Compound; Symmetry; Method; K_0 [GPa]; observed
Sc2InN3; I4/mmm; SevenNet-l3i5 (machine-learned potential); 185; -
copper monoxide; P4_2/mmc; DFT-PBEsol; 164; -
Mg2Mn4S5Se; P3m1; MACE-MPA-0 (machine-learned potential); 47; -
metallic silver; Fm-3m; DFT-PBEsol; 120; bulk modulus 103.6 GPa (fcc, 298 K)
CdHgTe2; P-4m2; PET-OMat-S (machine-learned potential); 33; -
Ge3Si3N8; Cc; MACE-MPA-0 (machine-learned potential); 182; -
HCrO2; Pnma; SevenNet-0 (machine-learned potential); 147; HCrO2 (Pmn21): bulk modulus 191 GPa (300 K, synchrotron X-ray diffraction to 6.2 GPa)
TaV3O8; Amm2; MACE-MPA-0 (machine-learned potential); 78; -
In3P2Sb; I-4m2; SevenNet-l3i5 (machine-learned potential); 47; -
Ba3ZrSn2O9; P4/mmm; SevenNet-l3i5 (machine-learned potential); 143; -
HfZr2N3; P-3m1; MACE-MPA-0 (machine-learned potential); 258; -
Rb2PbCdF6; P4/mmm; PET-MAD-S 1.6 (machine-learned potential); 50; -